Simulation summary

compound	symmetry	system	method	remark	result	observed
Mg2SeTe	I-42d	-	HSE06	-	calculated direct gap Eg,dir 3.218 eV	-
Cd1 Cs1 F4 Tl1	I4mm	-	DD-r²SCANH+SOC	-	calculated direct gap Eg,dir 7.282 eV	-
Mg3VO4	P2/c	-3.6% biaxial strain in the (100) plane	evGW0@r²SCAN	-	calculated direct gap Eg,dir 3.765 eV	-
gamma-TaNO	-	-	HSE06	-	calculated direct gap Eg,dir 3.659 eV	smallest direct gap = 2.59 eV (powder, optical)
Ba3 Ca2 S6 Sn1	C2	-	LDA	-	calculated direct gap Eg,dir 1.983 eV	-
Cd3 Mg2 S4 Se1	Imm2	under biaxial strain of +1.5% in the (001) plane, other dimensions fixed	HSEsol	-	calculated direct gap Eg,dir 2.413 eV	-
bismuthinite (Bi2S3)	Pnma	+0.75% biaxial strain in the (100) plane	LDA	-	calculated direct gap Eg,dir 1.289 eV	Bi2S3 (Pnma): smallest direct gap = 1.7 eV (electrodeposited film)
Al2 In1 P2 Sb1	Cm	uniaxially strained by +2.4% along [100], zero transverse strain	SOGGA11-X	-	calculated direct gap Eg,dir 3.388 eV	-
Ba1 Ca2 O2 Sr1 Te2	P3m1	+3.6% (0001) biaxial strain	B3PW91	-	calculated direct gap Eg,dir 3.586 eV	-
Al1 As4 In3	Pmm2	-	M06-SX	-	calculated direct gap Eg,dir 1.011 eV	-
Cl1 Po1	C2/m	under biaxial strain of +2.25% in the (001) plane, other dimensions fixed	HISS	-	calculated direct gap Eg,dir 1.257 eV	-
As2 Ba1 Ge1 O8	C2/m	under biaxial strain of -3% in the (001) plane, other dimensions fixed	HSE12s	-	calculated direct gap Eg,dir 5.766 eV	-
Ge2 Si1 Sn1	C2/m	-	vdW-DF3-opt1	doubtful: the gap is so narrow that the bands may be crossed or inverted	calculated direct gap Eg,dir 0.077 eV	-
Ag2 Cs1 K1 S4 Zr1	P2	under biaxial strain of +2.4% in the (010) plane, other dimensions fixed	DD-RSH-CAM	-	calculated direct gap Eg,dir 4.440 eV	-
YAuO2	P63/mmc	-	MS-PBEl	-	calculated direct gap Eg,dir 2.801 eV	-
F1 I2 Y1	P6₃/mmc	-3% (11-20) biaxial strain	HSE06+D3	-	calculated direct gap Eg,dir 3.438 eV; strain-induced change in total energy 8.280 meV atom⁻¹; direction-averaged in-plane stress σip (positive for tension) -1.602 GPa	-
Fe2 Na1 Se4 Tl1	C2	-	mTASK	-	calculated direct gap Eg,dir 1.533 eV	-
Cs1 F6 Sn1 Tl1	P312	-	B3PW91	-	calculated direct gap Eg,dir 6.662 eV	-
SnS2	R-3m	-	optB88-vdW	-	calculated direct gap Eg,dir 1.091 eV	SnS2 (CdI2 type, P-3m1): smallest direct gap = 2.88 eV (single crystal, forbidden direct transitions, optical absorption)
cubic potassium tantalate	-	-	GLLB-SC	-	calculated direct gap Eg,dir 4.980 eV	smallest direct gap = 4.35 eV (single crystal, spectroscopic ellipsometry)
Bi4 S7 Sn1	P-3m1	-	LDA (VWN)	-	calculated direct gap Eg,dir 0.571 eV	-
Be1 Cd3 Se2 Te2	Pmm2	-	r2SCAN	-	calculated direct gap Eg,dir 1.147 eV	-
GeS2	I-42d	at 6 GPa	LDA	-	calculated direct gap Eg,dir 1.674 eV	-
Cu2 S2 Sr1	P-3m1	-	rev-vdW-DF2	-	calculated direct gap Eg,dir 0.744 eV	-